## orthorhombic CuGeO3 (space group Pmma)
r²SCAN+D3(BJ) results
remark: not the ground state
calculated largest spacing between adjacent energy levels near the Fermi level: 1.005 eV
calculated electronic gap between occupied and empty levels: 1.005 eV
observed: optical gap = 3.5 eV (roughly, at an unstated temperature, from the absorption edge)

## CsBeCl₃ (space group C2/m), Br_Cl center (3-fold site), substituted fraction x = 1/18
r2SCAN results
calculated largest spacing between adjacent energy levels near the Fermi level: 6.303 eV
calculated electronic gap between occupied and empty levels: 6.303 eV

## MgPt6Pd (space group Fm-3m), neutral Pt-on-Pd antisite, 32-atom cell
HSE06 results
DOS near E_F (about ±0.4 eV): 0.755 states/eV per atom

## Ni₅Ge (space group Cmmm), (1 0 0) surface plane, 5.3 Å thick
r2SCAN results
mean nearest-neighbour (NN) spacing: 2.413 Å
vertical distance between the film's topmost and bottommost nuclei: 3.699 Å
shortest interatomic distance: 2.385 Å

## Hf5Zr3S4 (space group Cm)
r2SCAN results
enthalpy of mixing ΔH_mix from the P63/mmc end members Hf₂S and Zr₂S: 1.514 meV/atom

## LaPdAl11 (space group C2/m), Ni substituting for Pd, 1 in 4
r2SCAN results
unit-cell edge length a: 5.207 Å
b lattice parameter: 12.75 Å
c-axis lattice parameter: 7.183 Å
average nearest-neighbor distance at the 10-coordinate dopant site: 2.638 Å
volume change per atom: -0.637 %

## ordered In₀.₇₅Ga₀.₂₅P₀.₅As₀.₅ (space group Fmm2), Gaᵢ⁰ center, 32-atom host supercell
optB88-vdW results
calculated electronic gap between occupied and empty levels: 0.000 eV

## ordered In₀.₃₇₅Ga₀.₆₂₅P (space group Amm2), V_Ga⁰ center (site 2 of 3), 32-site supercell, all Δμ = 0 relative to the elemental phases
r2SCAN results
formation enthalpy: 4.65 eV

## La₂Zn₆Ge₃ (space group P-62m), Ga_Zn center (7-fold site), substituted fraction x = 1/18
HSE06 results
energy of substitution: 0.47 eV

## Mn4CoCu3Zn8 (space group Fmmm)
PBEsol results
remark: doubtful: the cell and its end members may not have kept one structure
enthalpy of mixing ΔH_mix from the Pmmm end members MnCoZn₂ and MnCuZn₂: 25.82 meV/atom

## Ti₅TaCo₄ (space group P4/mmm), (1 1 0) surface plane, 6.3 Å thick
PBEsol results
net magnetic moment μ: 0.01 Bohr magnetons per atom

## Sc₄RuZnGa₂ (space group R-3m)
PET-OMat-S (machine-learned potential) results
compression modulus: 93 GPa

## Rh₇Co₂ (space group P-31m), (10-10) surface plane, 7.9 Å thick
optB86b-vdW results
remark: not the ground state
net magnetic moment μ: 0.55 Bohr magnetons per atom

## Ti₂Ru₃Ir₃Al₄ (space group Imm2), Rh_Ir center (next to 6 Al, 4 Ir, 2 Ru and 2 Ti), substituted fraction x = 1/6
PBEsol results
energy of substitution: -0.16 eV

## Ra2Si (space group Fm-3m)
HSE06 results
calculated electronic gap between occupied and empty levels: 0.158 eV

## Sc₂TiB₆ (space group P6/mmm), (10-10) surface plane, 18.5 Å thick
PBEsol results
workfunction: 3.65 eV

## IrB (iridium monoboride), (100)-cut slab, about 8 Å thick, with cobalt in place of the outermost iridium
HSE03 results
calculated energy band gap: 0.00 eV

## Ag₆Sn₅ (space group C2/m), V_Sn⁰ center (4-fold site), 33-atom cell, Ag-rich growth conditions
LDA results
remark: doubtful: it includes the strain energy of another functional's geometry
formation enthalpy: 1.08 eV

## CaTi₂Ga₄ (space group I4/mmm), (1 0 0) surface plane, 10.2 Å thick
HSE06 results
remark: doubtful: it includes the strain energy of another functional's geometry
surface energy σ: 1.49 J/m²

## BiAs₃S₆ (space group P2₁/m)
r²SCAN+D3(BJ) results
harmonic mean of the directional hole effective masses: 0.800 mₑ

## Mg₂ScSn₃ (space group Cmmm), (1 0 0) surface plane, 6.7 Å thick
HSE06 results
workfunction: 4.08 eV

## GeSbTe₃ (space group P2₁/m), two-dimensional (2D) nanosheet, number of layers: 2
LDA results
workfunction: 5.12 eV

## CsVP2S7 (space group C2)
TM results
largest local magnetic moment (spin contribution): 1.763 μ_B

## Cd3Zn2SeTe4 (space group I-4m2)
PBEsol results
elastic constant C13: 39.41 GPa
elastic constant C33: 60.54 GPa
elastic constant C44: 22.66 GPa
ν_H: 0.336
longitudinal sound velocity v_l (polycrystalline): 3.461 km/s
v_t (polycrystal): 1.721 km/s

## Y₆As₃TeS₂ (space group C2/m), V_S⁰ center, 36-atom host supercell
HSE06 results
DOS near E_F (about ±0.4 eV): 0.301 states/eV per atom

## La₂Pd₄AuSb₃ (space group C222), Pt_Pd center (site 2 of 3), substituted fraction x = 1/12
LDA results
remark: doubtful: it includes the strain energy of another functional's geometry
energy of substitution: 0.11 eV

## AuCu5Sn4Bi2 (space group P3m1), Sb substituting for Bi (next to 6 Cu), 1 in 6
HSE06 results
energy of substitution: -0.24 eV

## CsIn3 (space group F222), Ga substituting for In (6-fold site), 1 in 18
HSE06 results
energy of substitution: 0.21 eV

## V2Sn2S3Se5, neutral S vacancy (site 1 of 3) in a sheet, 36-atom cell
PBEsol results
remark: doubtful: the cells may be in different spin or electronic states, so their differences needn't come from the stated change
calculated electronic gap between occupied and empty levels: 0.036 eV

## Y₅Ge₃ (space group P6₃/mcm)
PBEsol results
DOS near E_F (about ±0.4 eV): 0.637 states/eV per atom

## Pd₄Au₇ (space group P-1)
EAM (force field) results
volume per atom: 16.1 Å^3/atom

## RbLiBr2 (space group P4/nmm), Se substituting for Br (6-fold site), 1 in 16
r²SCAN+D3(BJ) results
remark: doubtful: it includes the strain energy of another functional's geometry
energy of substitution: 3.26 eV